CaMnF$_6$ (#149), neutral F vacancy (V$_{F}$), supercell size: 24 atoms
functional: HSE06
calculated maximum bandgap in the neighbourhood of the Fermi energy: 3.731 eV
calculated gap between the highest occupied and lowest unoccupied levels: 3.731 eV
total magnetic moment per cell: 10 μB
maximum spin magnetic moment on a single atom: 3.713 μB

Mg2GeO4 (Imma), Bi substituting for Ge, 12.5% Bi
functional: DD-RSH-CAM
remark: doubtful
calculated maximum bandgap in the neighbourhood of the Fermi energy: 2.763 eV
experiment: Mg2GeO4 (spinel, Fd-3m): optical gap = 5.1 eV (film, spectroscopic ellipsometry)

HgZn2Te3 (Cm), neutral Te-on-Hg antisite, 30-atom cell
functional: r2SCAN
calculated maximum bandgap in the neighbourhood of the Fermi energy: 0.832 eV
calculated gap between the highest occupied and lowest unoccupied levels: 0.832 eV

ordered Mg$_{0.125}$Cd$_{0.125}$Zn$_{0.75}$O (#156), neutral O vacancy (V$_{O}$) (site 4 of 4), supercell size: 32 atoms
functional: PBEsol
calculated maximum bandgap in the neighbourhood of the Fermi energy: 0.952 eV
calculated gap between the highest occupied and lowest unoccupied levels: 0.952 eV

ordered In$_{0.2}$Al$_{0.8}$P$_{0.2}$As$_{0.8}$ (#44), Ga-for-Al substitution (Ga$_{Al}$) (site 2 of 4), 1/20 substitution
functional: AM05
calculated maximum bandgap in the neighbourhood of the Fermi energy: 1.327 eV
calculated gap between the highest occupied and lowest unoccupied levels: 1.327 eV

ordered PbS$_{0.4}$Se$_{0.4}$Te$_{0.2}$ (#8), Sb-for-Pb substitution (Sb$_{Pb}$) (next to 3 S and 3 Se), 1/15 substitution
functional: HSE06
calculated maximum bandgap in the neighbourhood of the Fermi energy: 0.796 eV
calculated gap between the highest occupied and lowest unoccupied levels: 0.000 eV

ordered Ba$_{0.5}$Ca$_{0.5}$O (#62), Sc-for-Ba substitution (Sc$_{Ba}$), 1/8 substitution
functional: HSE06
calculated maximum bandgap in the neighbourhood of the Fermi energy: 3.539 eV
calculated gap between the highest occupied and lowest unoccupied levels: 0.527 eV
total magnetic moment per cell: 1 μB
maximum spin magnetic moment on a single atom: 0.062 μB

CdIn$_2$O$_4$ (#141)
functional: HSE06
calculated maximum bandgap in the neighbourhood of the Fermi energy: 2.541 eV
calculated gap between the highest occupied and lowest unoccupied levels: 2.541 eV

zinc-blende ZnPo, Au-for-Zn substitution (Au$_{Zn}$), 1/16 substitution
functional: HSE06
calculated maximum bandgap in the neighbourhood of the Fermi energy: 0.204 eV
calculated gap between the highest occupied and lowest unoccupied levels: 0.000 eV

TaN (#109)
functional: PBEsol
calculated maximum bandgap in the neighbourhood of the Fermi energy: 0.547 eV
calculated gap between the highest occupied and lowest unoccupied levels: 0.547 eV
experiment: TaN (ε, hexagonal B35): band gap = 0 eV (a metal, no gap)

ZnMoO4 (C2/m), F substituting for O (site 3 of 5), 1 in 16
functional: HSE06
calculated maximum bandgap in the neighbourhood of the Fermi energy: 2.827 eV
calculated gap between the highest occupied and lowest unoccupied levels: 1.922 eV
total magnetic moment per cell: 1 μB
maximum spin magnetic moment on a single atom: 0.464 μB
experiment: undoped ZnMoO4 (wolframite, P2/c): band gap = 3.22 eV

TiMnO$_4$ (#14), neutral O vacancy (V$_{O}$) (next to 1 Mn and 2 Ti), supercell size: 36 atoms
functional: DD-RSH-CAM
remark: doubtful
calculated maximum bandgap in the neighbourhood of the Fermi energy: 1.360 eV
total magnetic moment per cell: 0.000 μB

FrSbO$_3$ (#2), neutral O vacancy (V$_{O}$), supercell size: 30 atoms
functional: HSE06
calculated maximum bandgap in the neighbourhood of the Fermi energy: 2.387 eV
calculated gap between the highest occupied and lowest unoccupied levels: 2.387 eV

Mo$_3$S$_2$Se$_4$, As-for-S substitution (As$_{S}$) (site 2 of 2) in a sheet, 16.7% As-doped
functional: HSE06
calculated maximum bandgap in the neighbourhood of the Fermi energy: 1.383 eV
calculated gap between the highest occupied and lowest unoccupied levels: 0.419 eV
total magnetic moment per cell: 1 μB
maximum spin magnetic moment on a single atom: 0.233 μB

In3Ga3SeTe5 (Cm)
functional: r2SCAN+D3(BJ)
calculated maximum bandgap in the neighbourhood of the Fermi energy: 1.113 eV
calculated gap between the highest occupied and lowest unoccupied levels: 1.113 eV

1T-PtS$_2$ (#164), Si-for-S substitution (Si$_{S}$), 1/18 substitution
functional: DD-r2SCANH
calculated maximum bandgap in the neighbourhood of the Fermi energy: 0.257 eV
calculated gap between the highest occupied and lowest unoccupied levels: 0.257 eV
experiment: undoped PtS2 (P-3m1): band gap = 0.7 eV (powder, quoted from Hulliger)

Na$_2$SrSnCl$_6$ (#146), K-for-Na substitution (K$_{Na}$) (site 1 of 2), 1/8 substitution
functional: PBEsol
calculated maximum bandgap in the neighbourhood of the Fermi energy: 3.684 eV
calculated gap between the highest occupied and lowest unoccupied levels: 3.684 eV

Rb$_5$AuO$_2$Po (#123)
functional: PBEsol
calculated maximum bandgap in the neighbourhood of the Fermi energy: 1.173 eV
calculated gap between the highest occupied and lowest unoccupied levels: 1.173 eV

ZrSe$_3$ (#11), Ni-for-Se substitution (Ni$_{Se}$) (site 2 of 3), 1/24 substitution
functional: r2SCAN
calculated maximum bandgap in the neighbourhood of the Fermi energy: 0.328 eV
calculated gap between the highest occupied and lowest unoccupied levels: 0.328 eV
experiment: undoped ZrSe3 (ZrSe3 type, P21/m): optical gap = 1.2 eV (optical absorption)

PbSn$_3$S$_4$ (#6), Cl-for-S substitution (Cl$_{S}$) (site 3 of 4), 1/16 substitution
functional: HSE06
calculated maximum bandgap in the neighbourhood of the Fermi energy: 0.788 eV
calculated gap between the highest occupied and lowest unoccupied levels: 0.000 eV

Pb$_4$Hf$_2$Ti$_2$SeO$_{11}$ (#1), mid pair
functional: HSE06
calculated maximum bandgap in the neighbourhood of the Fermi energy: 3.119 eV
calculated gap between the highest occupied and lowest unoccupied levels: 3.119 eV
pair binding energy (negative = bound): -1.008 eV

Ag$_3$MnP$_2$O$_8$ (#2), neutral Mn on the P site (Mn$_{P}$), supercell size: 42 atoms
functional: HSE06
calculated maximum bandgap in the neighbourhood of the Fermi energy: 2.515 eV
calculated gap between the highest occupied and lowest unoccupied levels: 2.515 eV
total magnetic moment per cell: 14 μB
maximum spin magnetic moment on a single atom: 3.509 μB

CsCdN$_3$O$_6$ (#146)
functional: GW (G0W0@r2SCAN)
calculated maximum bandgap in the neighbourhood of the Fermi energy: 5.701 eV
calculated gap between the highest occupied and lowest unoccupied levels: 5.701 eV

Mg2Zn3S3Te2 (R3m), neutral Zn interstitial, 30-atom cell
functional: GW (G0W0@PBEsol)
calculated maximum bandgap in the neighbourhood of the Fermi energy: 1.412 eV
calculated gap between the highest occupied and lowest unoccupied levels: 1.412 eV

ZrSHCl (#160)
functional: DD-RSH-CAM
calculated maximum bandgap in the neighbourhood of the Fermi energy: 3.289 eV
calculated gap between the highest occupied and lowest unoccupied levels: 3.289 eV

Li$_3$LaAt$_6$ (#5), neutral Li vacancy (V$_{Li}$) (site 3 of 3), supercell size: 30 atoms
functional: r2SCAN
calculated maximum bandgap in the neighbourhood of the Fermi energy: 3.000 eV
calculated gap between the highest occupied and lowest unoccupied levels: 0.000 eV

Na3MoCl6 (P-31c), neutral Na vacancy (site 2 of 2), 40-atom cell
functional: r2SCAN+rVV10
calculated maximum bandgap in the neighbourhood of the Fermi energy: 1.954 eV
calculated gap between the highest occupied and lowest unoccupied levels: 0.000 eV

Sr$_2$FeAs$_2$O$_6$ (#12), neutral interstitial O (O$_{i}$), supercell size: 33 atoms
functional: HSE06
remark: doubtful
calculated maximum bandgap in the neighbourhood of the Fermi energy: 2.842 eV

MgAl2O4 spinel (Fd-3m)
functional: r2SCAN+rVV10
calculated maximum bandgap in the neighbourhood of the Fermi energy: 6.145 eV
calculated gap between the highest occupied and lowest unoccupied levels: 6.145 eV

Zn$_3$Ga$_2$Ge$_3$N$_8$ (#81)
functional: HSE06
calculated maximum bandgap in the neighbourhood of the Fermi energy: 2.730 eV
calculated gap between the highest occupied and lowest unoccupied levels: 2.730 eV

BeHg2Te3 (Cm), Cd substituting for Hg, 1 in 12
functional: DSH
calculated maximum bandgap in the neighbourhood of the Fermi energy: 1.412 eV
calculated gap between the highest occupied and lowest unoccupied levels: 1.412 eV

Ga$_3$Al$_2$BAs$_6$ (#5), Si-for-B substitution (Si$_{B}$), 16.7% Si-doped
functional: HSE06
calculated maximum bandgap in the neighbourhood of the Fermi energy: 1.716 eV
calculated gap between the highest occupied and lowest unoccupied levels: 0.000 eV